Within LDA, diamond cubic Si (space group Fd-3m) is found to have a mean atomic volume of 20 Å3/atom. In experiments on it, the volume is 20.02 Å³/atom (diffraction).
NbSiC2 (space group P63mc, no. 186) was studied in LDA, where its mean atomic volume equals 12 Å3/atom.